Calculated properties

strontium indium phosphide SrIn<sub>2</sub>P<sub>2</sub> in P6<sub>3</sub>/mmc, No. 194
functional: PET-OMat-S (machine-learned potential)
volume: 26.9 Å³/atom
observed: volume = 25.86 Å³/atom (90 K, diffraction)

Ba4SrTe5 in R-3m, +3.6% uniaxial strain along [0001]
functional: SevenNet-0 (machine-learned potential)
volume: 43.2 Å³/atom

CaScTaIr2 in I-4m2
functional: DFT-PBEsol
volume: 20.5 Å³/atom

BaMgAg2 in R-3m
functional: DFT (LDA)
volume: 26.2 Å³/atom

Y-Pd-Al-Ga compound YPd<sub>2</sub>AlGa<sub>2</sub> in P-3m1, No. 164
functional: r2SCAN-L
volume: 17.8 Å³/atom

Al<sub>5</sub>N<sub>2</sub>As<sub>2</sub>Sb in R3m, No. 160
functional: DFT-PBEsol
volume: 18.1 Å³/atom

cesium strontium bromide in Pnma, No. 62
functional: r2SCAN+rVV10+SOC
volume: 37.5 Å³/atom

Na<sub>2</sub>LiInBr<sub>2</sub>Cl<sub>4</sub> in P1, No. 1
functional: PET-OMat-S (machine-learned potential)
volume: 27.8 Å³/atom

In3GaSb4 in I-42m
functional: MS-PBEl
volume: 33.9 Å³/atom

Rh<sub>2</sub>SbAsSe<sub>2</sub> in P2<sub>1</sub>, No. 4
functional: TM
volume: 18.6 Å³/atom

W-Ru-In compound WRu<sub>2</sub>In in P4/mmm, No. 123
functional: WC
volume: 15.8 Å³/atom

Hf2NbSe2Te4 in P3m1
functional: r2SCAN+D3(BJ)-ATM
volume: 27.8 Å³/atom

NaAgSeTe<sub>2</sub> in C2/c, No. 15
functional: DFT-HSE06
volume: 30.9 Å³/atom

KScHf2O6 in Imm2
functional: r2SCAN-L
volume: 12.7 Å³/atom

lutetium silver gallium sulfide LuAg<sub>2</sub>GaS<sub>4</sub> in I-4, No. 82
functional: HSE12s
volume: 24.1 Å³/atom

magnesium cadmium carbide MgCd<sub>7</sub>C<sub>4</sub> in P-43m, No. 215
functional: HISS
volume: 15.7 Å³/atom

ZrSn<sub>2</sub>S<sub>2</sub>Se<sub>4</sub> in C2/m, No. 12, pressure: 0.5 GPa
functional: rev-vdW-DF2
volume: 25.2 Å³/atom

Ba<sub>2</sub>Ca<sub>2</sub>SiGeS<sub>8</sub> in Pm, No. 6
functional: PET-MAD-S 1.6 (machine-learned potential)
volume: 25.3 Å³/atom

HfAuZnIn in F-43m
functional: PET-OMAD-S (machine-learned potential)
volume: 18.2 Å³/atom

Ti-Ta-Mo compound TiTa<sub>4</sub>Mo in C2/m, No. 12, -0.75% strain applied along the [100] axis
functional: PET-OMat-S (machine-learned potential)
volume: 17.6 Å³/atom

MgAg<sub>2</sub>GeS<sub>4</sub> in I-4, No. 82
functional: BEEF-vdW
volume: 23.4 Å³/atom

GaAl4N2As3 in R3m, +1.5% biaxial strain in the (0001) plane
functional: DFT-HSE06
volume: 17.9 Å³/atom

magnesium metastannate in C2/m, No. 12
functional: DFT-PBEsol
volume: 11.9 Å³/atom

Ta-Mo compound Ta<sub>5</sub>Mo<sub>2</sub> in I4/mmm, No. 139
functional: EAM (force field)
volume: 17.3 Å³/atom